Computed values

- Sr2Ti2As2OF2 (I4/mmm), gap: own, wavelength: 365, period: 100, width: 30, height: 150: Meep, on r2SCAN wire-grid polarisation extinction ratio for 365 nm light 19.9 dB, wire-grid polarizer transmittance at 365 nm 68 %
- Rb2P2S6 (Immm): HSE06 with spin-orbit coupling where it matters, averaged at 300 K, over all directions average hole effective mass (HSE06) 1.15 m0
- defect chalcopyrite zinc aluminum telluride, temperature: 300, grain: 20, mass of: Al, mass: 69.7: Boltzmann equation in r2SCAN, with Al's mass set to 69.7 direction-averaged κ_L (20 nm grains, 300 K, r²SCAN phonon BTE, one element's mass changed) 1.45 W/(m·K)
- Mg2VN3 (Cmc21): r²SCAN (remark: without LO-TO splitting) highest optical phonon frequency at Γ 871 1/cm
- zircon-type gadolinium vanadate: Boltzmann equation in r2SCAN mode-averaged phonon linewidth normalized by frequency at room temperature with the r2SCAN meta-GGA 2.0 %
- NaGaH4 (Cmcm): HSE calculated smallest direct gap 6.22 eV
- Lu2UO6 (P321), temperature: 300: Boltzmann equation in r2SCAN directionally averaged lattice thermal conductivity κ_L at room temperature from the r2SCAN phonon BTE 4.01 W/(m·K), lowest directional κ_L at room temperature (r2SCAN, phonon BTE) 3.85 W/(m·K), r2SCAN Boltzmann-transport lattice thermal conductivity anisotropy (highest/lowest direction) at room temperature 1.12, average relative linewidth ⟨Γ/ω⟩ at room temperature from the r2SCAN phonon Boltzmann equation 1.75 %, off-diagonal share of the lattice thermal conductivity at room temperature from r2SCAN Boltzmann transport 9.44 %
- NbVCo (Cmcm): r²SCAN D_calc 8.16 g/cc, energy relative to the most stable decomposition products 19 meV per atom, crystal binding energy relative to isolated atoms 5.39 eV/atom, DOS at E_F 1.10 per eV per atom
- ZnAl10O16 (R3m): r²SCAN largest eigenvalue of κ_lat (r2SCAN, phonon BTE, T = 300 K) 22.12 W/(m·K)
- AsHS2(110) slab (Pna21): r²SCAN γ_surf 0.07 J/m²
- HfTi2N2 (Immm): r2SCAN+DMFT at 600 K with no U on the anions, paramagnetic, from the conductivity under 0.5 eV DMFT plasma frequency from the optical conductivity below 0.5 eV 4.19 eV
- Ca3MnO4 (C2/m): r2SCAN+U formation energy per atom -2.94 eV/atom
- MnIrS4 (P21/c): r²SCAN net magnetic moment μ 0.00 μB/atom
- ThCo3 (R-3m): r²SCAN (remark: the magnetic order is undecided) net magnetic moment μ 0.00 μB/atom
- Sr6ScAl(BO3)6 (R-3): r2SCANh formation energy per atom -3.16 eV/atom
- olivine-type beryllium aluminum oxide: a fit to the RPA's screening (on r2SCAN's bands) inverse screening length μ 1.50 Å⁻¹
- TlIn2GaTe4(011) slab (I222): r2SCAN+rVV10 (remark: may be polar) γ_surf 0.54 J/m²
- CuScSe2 (R3m): r²SCAN formation energy per atom -1.28 eV/atom
- antifluorite dimagnesium carbide: r²SCAN formation energy per atom 0.16 eV/atom
- titanium(II) sulfide (TiS) (P-6m2): r²SCAN average volume per atom 14.9 Å³/atom; vs expt.: TiS (R-3m): volume = 14.86 Å³/atom (diffraction)
- double perovskite YNMO: r²SCAN net magnetic moment μ 0.50 μB/atom; vs expt.: saturation moment per atom = 0.485 μB (polycrystal, magnetisation at 5 K and 5 T)
- Sr2ZnIn3 (Cm): r²SCAN D_calc 5.76 g/cc, energy relative to the most stable decomposition products 3 meV per atom, crystal binding energy relative to isolated atoms 2.58 eV/atom, DOS at E_F 0.32 per eV per atom
- CuGaSnS4 (I-4): HSE average volume per atom 22.4 Å³/atom
- Ca2In2S5 (Pnma), temperature: 300: Boltzmann equation in the hybrid HSE06 mean relative phonon linewidth at room temperature (BTE, HSE06) 8.33 %